Compound; Symmetry; Case; Theory; Remark; Result; experiment
ordered Ge0.125Si0.875; R3; (0001) in-plane biaxial strain of +0.8%; DFT (PBE); doubtful; density of states within about 0.2 eV of the Fermi level 0.094 states/eV per atom; -
ZrTe2 (zirconium ditelluride); P6_3/mmc; -; DFT-LDA; -; formation energy -0.8 eV/atom; ZrTe2 (P-3m1): formation enthalpy -294.1 kJ/mol (powder, 298.15 K, fluorine combustion calorimetry)
PdNi3; Pmmm; -; DFT (PBEsol); -; magnetic moment 0.6 μB/atom; Ni0.75Pd0.25 (alloy, Fm-3m): saturation moment per atom 0.59 μB
KCaBi; P4/nmm; -; HSEsol; -; calculated smallest direct gap 1.617 eV; -